DFT results

crystal  space group  case  method  calculated min. direct gap [eV]  experiment
monoclinic YGaAl2O6  Cm, #8  using the InGaAl2O6 cell parameters  DFT-PBEsol  3.609  -
orthorhombic Li12Au4SO11  Amm2, #38  +1.5% uniaxial strain parallel to [010]  PBE0@PBE  3.655  -
tetragonal CsRbPb2I6  P4/mmm, #123  -  DFT-PBE  1.169  -
orthorhombic Ge2TeSe  Pmc21, #26  -  GLLB-SC  1.063  -
hexagonal WMoS2Se2  P-6m2, #187  -  HSEsol  1.683  WMoS2Se2 (alloy, P63/mmc): optical gap = 1.74 eV (nanostructure, UV-Vis absorbance)
Pb2TeS  P4/mmm  -  DFT-PBE  0.151  -
monoclinic MgZnO2  Cm, #8  +1.2% uniaxial strain parallel to [010]  DFT-r2SCAN  2.391  MgZnO2 (alloy, P63mc): band gap = 4.5 eV (film)
tetragonal Zr3GeO8  I-42m, #121  -  rev-vdW-DF2  4.157  -
monoclinic La3YO6  Cm, #8  -  DFT-PBE  4.010  -
cubic tin disulfide  Fd-3m, #227  -  HSEsol  2.002  SnS2 (CdI2 type (C6), P-3m1): smallest direct gap = 2.88 eV (direct transition, optical absorption)
tetragonal ZrSi5N8  I-4, #82  using the GeSi5N8 cell parameters  GLLB-SC  5.915  -
InGaP2  R3m  on the lattice of InGaAs2  HSEsol  0.842  unstrained Ga0.5In0.5P (CuPt-ordered, R3m): band gap = 1.85 eV (298 K, ordered alloy, smallest gap observed)